r2SCAN, against HSE06's band edges predicts that Ni_Si in orthorhombic zinc silicate [No. 61] has a donor depth below Ec of 3.67 eV, an acceptor CTL w.r.t. VBM of 2.16 eV and a depth of the deepest CTL from the closest band edge of 2.16 eV.
r2SCAN meta-GGA gives the (010) surface plane of monoclinic AsMgPSn [No. 9] a valence band maximum below the vacuum level of 5.58 eV.
r2SCAN+rVV10 predicts that tetragonal PbPo2 [No. 140] has a calculated band-gap energy of 0.00 eV.
HSE06+D3 gives orthorhombic AsF3O4Se [No. 19] a net magnetic moment μ of 0.00 μB per atom.
r2SCAN meta-GGA predicts that the (01-15) surface plane of rhombohedral BeCu4Er [No. 160] has a surface energy of 1.74 J/m².
r2SCAN meta-GGA gives ZnHfF6 [R-3] a bulk modulus B of 13 GPa.
r2SCAN meta-GGA gives orthorhombic LiO3Sc2 [No. 71] a net magnetic moment μ of 0.00 μB per atom.
DFT (PBEsol) gives monoclinic C2V5 [No. 15] a bulk modulus B of 268 GPa.
r2SCAN+rVV10, against HSE06's band edges gives Y_Ge in orthorhombic Ge4Se9 [No. 29] a donor depth below Ec of 1.81 eV, an acceptor CTL w.r.t. VBM of 0.79 eV, a depth of the deepest CTL from the closest band edge of 0.79 eV, a peak emission energy Eem of the defect of 1.31 eV and a defect capture barrier Eb (classical) of 2.44 eV.
HSE06 hybrid DFT predicts that Sr3SiO [Pnma] has a cell volume per atom of 25.6 Å³/atom. Experiment gives it a volume of 25.54 Å³/atom (diffraction).
r2SCAN, against HSE06's band edges gives Fe_i in tetragonal lead(IV) sulfide [No. 140] an acceptor CTL w.r.t. VBM of 0.16 eV and a depth of the deepest CTL from the closest band edge of 0.16 eV.
RPBE gives the (111) surface of TiReB [Cmcm] a CO adsorption energy using the revised PBE functional of Hammer, Hansen and Nørskov of -1.97 eV.
r2SCAN with spin-orbit coupling gives Ga4SnSb2Te [I-42m] a split-off energy Δ0 at the VBM in r²SCAN of 0.666 eV, a VB-edge spin splitting Δv from r2SCAN of 0.000 meV, a CB-edge spin splitting Δc from r2SCAN of 0.000 meV, a CBM k-linear spin-splitting strength (r2SCAN+SOC) of 0.10 eV Å and a relative weight of the Rashba component in the r2SCAN conduction-band-edge spin texture of 0.00 %.
r2SCAN+rVV10 gives the (010) surface plane of orthorhombic strontium bromide iodide [No. 62] a surface energy of 0.36 J/m².
DD-RSH-CAM with spin-orbit coupling predicts that monoclinic B2BaO5Zn [No. 5] has a calculated band-gap energy of 7.82 eV.
r2SCAN meta-GGA predicts that rhombohedral AgAl2Ga [No. 166] has a ρ of 5.80 g/cm³, an energy relative to competing phases of 45 meV/atom, a cohesive energy per atom of 3.20 eV/atom and a Fermi-level density of states of 0.30 per eV per atom.
HSE06 hybrid DFT predicts that orthorhombic BrFGe [No. 62] has a calculated lowest direct bandgap of 4.09 eV and a calculated band-gap energy (incl. SOC) of 3.91 eV.
r2SCAN meta-GGA gives the (30-31) surface of Sc2NiSi3 [P6/mmm] (no spin) a surface energy of 1.53 J/m².
r2SCAN+rVV10 gives rock-salt yttrium antimonide a cell volume per atom of 29.6 Å³/atom. In experiments on it, the volume is 29.28 Å³/atom (diffraction).
r2SCAN meta-GGA predicts that monoclinic Hf6NSc [No. 15] has a modulus of rigidity (G) of 72 GPa and a Young's modulus E of 179 GPa.
r2SCAN meta-GGA predicts that monoclinic CrO5V2 [No. 15] has a largest local moment of 2.48 μ_B, a magnetisation μ0M of 0.87 T and a lowest energy among non-FM spin configurations, referenced to FM of 5 meV per magnetic atom.
r2SCAN meta-GGA predicts that P_i in triclinic Cd3In6Mg2 [No. 2] (remark: sensitive to the k-mesh) has a P binding energy (one added atom) of 0.10 eV.
r2SCAN+rVV10 gives orthorhombic GeNbPd [No. 62] a net magnetic moment μ of 0.00 μB per atom.
r2SCAN meta-GGA gives the (110) surface plane of orthorhombic B4Co2Ta [No. 71] (treated as non-magnetic) a work function of 4.73 eV.